DFT results

Ba₂SrPt₄Sb₃ in #115 by r2SCAN+rVV10 → quadrupole coupling size (Sr) 69.1 MHz, highest NQR line (Sr) 11.5 MHz
BiPO₄ in #11 by r²SCAN → bulk modulus 62 GPa [experimental value: BiPO4 (monazite-type monoclinic (phase II), P21/c): bulk modulus 101 GPa (300 K, high-pressure powder XRD)]